Calculated properties

crystal; symmetry; system; theory; remark; result; lab value
YbFCl; P4/nmm; at 6 GPa; TASK; 4f levels left out; calculated band gap 7.52 eV; -
monoclinic S; C2/m; -; r2SCAN+D3(BJ); -; calculated band gap 0.00 eV; S (Fddd): band gap = 2.6 eV (300 K)
monoclinic Ru3OsTe4Se4; C2/m; +1.5% strain along the [100] axis, no transverse cell relaxation; DFT (r2SCAN); -; calculated band gap 0.00 eV; -
tetragonal Ti2Co3Ni2Al3; P4mm; -; DFT (PBEsol); -; "density 6.526 g/cm³; mean distance to the nearest neighbour 2.483 Å; shortest distance from Ni to its first shell of neighbours 2.471 Å"; -
rhombohedral FeCu2Al4; R3m; -; optB88-vdW; -; density of states within about 0.4 eV of the Fermi level 0.409 states/eV per atom; -
Rh4Zn3As; I4/mmm; -; PET-MAD-S 1.6 (machine-learned potential); -; bulk modulus 172 GPa; -
monoclinic Ni4In2SnSb; Pm; -; DFT (r2SCAN); -; density of states within about 0.2 eV of the Fermi level 0.438 states/eV per atom; -
hexagonal La3Zn4Si2; P-62m; -; hybrid DFT (HSE06); -; "density of states within about 0.2 eV of the Fermi level 0.446 states/eV per atom; shear modulus (Hill average) 27.92 GPa; Young's modulus (Hill average) 73.43 GPa; elastic constant C11 78.20 GPa; elastic constant C12 55.62 GPa; elastic constant C13 53.04 GPa"; -
Li2CaY3S6; C2/m; -; r2SCAN-L; -; energy of formation -2.14 eV/atom; -
monoclinic SiO2; P2_1/c; (100) biaxial strain, ε = -2.25%; non-SCC DFTB (tight binding); -; volume 14.7 Å³/atom; unstrained SiO2 (P3121): volume = 12.56 Å³/atom (diffraction)
SiGeS4; C2; -; PBEsol+D3; doubtful: it includes the strain energy of another functional's geometry; energy relative to the I-4 order 3.814 meV/atom; -
trigonal ordered Al0.5Ga0.5N; P3m1; uniaxial strain ε = +1.2% along [0001]; DFT (PBEsol); -; "hole mass (harmonic mean over directions) 0.592 m_e; energy relative to the unstrained cell 1.671 meV/atom; uniaxial stress, positive in tension 4.163 GPa"; -
Y3ScGa4O12; Pm; on the lattice of Y3ScAl4O12; rev-vdW-DF2; -; calculated smallest direct gap 4.987 eV; -
ZrTe5; Cmcm; +0.75% shear strain between [001] and [010]; r2SCAN+D3(BJ); -; "energy relative to the unstrained cell 0.011 meV/atom; shear stress 0.018 GPa"; -
FeSi2; Cmce; at 6 GPa; hybrid DFT (HSE06); -; "calculated smallest direct gap 1.845 eV; hole mass (harmonic mean over directions) 0.270 m_e"; "FeSi2 (Cmce) at ambient pressure: hole mass = 0.9 m_e (multi-band fit to Udono's measured conductivity); FeSi2 (β, Cmce) at ambient pressure: smallest direct gap = 0.85 eV"
monoclinic Ba3MoO6; C2/m; +2.25% [100]/[010] shear strain; DFT (PBEsol); -; "hole mass (harmonic mean over directions) 1.800 m_e; energy relative to the unstrained cell 0.190 meV/atom; shear stress 0.167 GPa"; -
orthorhombic C12H14Ru; P2_12_12_1; at a pressure of 3 GPa; HSE06+D3(BJ); -; calculated smallest direct gap 4.126 eV; -
BS; Fmm2; on the lattice of BSe; rev-vdW-DF2; -; "hole mass (harmonic mean over directions) 1.049 m_e; median energy of the optical transitions 6.324 eV"; unstrained BS (R-3m): hole mass = 0.93 m_e (in the basal plane, 295 K, micro-ARPES)
trigonal HfNiCuAl; P-3m1; -; PBEsol+DMFT; -; "largest lasting moment of a d shell in the paramagnet 0.052 μB; largest instantaneous moment of a d shell 1.020 μB; mass enhancement of the quasiparticles 1.075"; -
tetragonal AgCu2PS4; I-42m; -; DFT (r2SCAN); -; energy of formation -0.35 eV/atom; -
trigonal Nb2Sn3SSe9; P3m1; (0001) biaxial strain, ε = +4.5%; r2SCAN+rVV10; -; "lattice constant a 3.856 Å; lattice constant c 29.86 Å; density 5.547 g/cm³; mean distance to the nearest neighbour 2.693 Å; shortest distance from Nb to its first shell of neighbours 2.676 Å; longest distance from Nb to its first shell of neighbours 2.678 Å"; -
rhombohedral Sc3Ag3VTe8; R-3m; at a pressure of 3 GPa; DFT (PBEsol); -; "lattice constant a 7.822 Å; lattice constant c 21.21 Å; density 6.783 g/cm³; mean distance to the nearest neighbour 2.812 Å; shortest distance from Ag to its first shell of neighbours 2.881 Å; longest distance from Ag to its first shell of neighbours 2.892 Å"; -
CeNI; -; two-dimensional crystal; PBEsol+SOC; -; electron affinity 4.77 eV; -
MoSi2-type Cr2Al; -; uniaxial strain ε = +0.5% along [001]; hybrid DFT (HSE06); -; volume 12.2 Å³/atom; -
orthorhombic Al4B3Sb7; Imm2; -; DFT (r2SCAN); -; calculated band gap 0.41 eV; -
rhombohedral perovskite BiAlO3; -; -; DFT (PBEsol); -; volume 11.0 Å³/atom; -
V5CuC2; Immm; on the lattice of V5AuC2; vdW-DF-cx; -; density of states within about 0.2 eV of the Fermi level 0.756 states/eV per atom; -
Sn7Ge7Si2; P3m1; -3% biaxial strain in the (10-10) plane; SOGGA; -; "energy relative to the unstrained cell 19.08 meV/atom; mean in-plane stress, positive in tension -3.603 GPa"; -
trigonal ordered Ga0.5Sc0.5N; P-3m1; -; HSE06+D3; -; "density 4.920 g/cm³; mean distance to the nearest neighbour 2.062 Å; lattice constant a 3.572 Å; lattice constant c 8.715 Å; mean distance from the Sc site to its 5 nearest neighbours 2.131 Å"; -
monoclinic ordered Sn0.375Ge0.625S; Cm; Cm chemical order, 25% hetero-pairs; SOGGA; doubtful: it includes the strain energy of another functional's geometry; energy of formation -0.34 eV/atom; -
hexagonal PuSb; P6_3/mmc; -; DFT (r2SCAN); without LO-TO splitting; top optical phonon 130 cm-1; -
HfFeRhIn; F-43m; -; AM05; -; energy of formation -0.42 eV/atom; -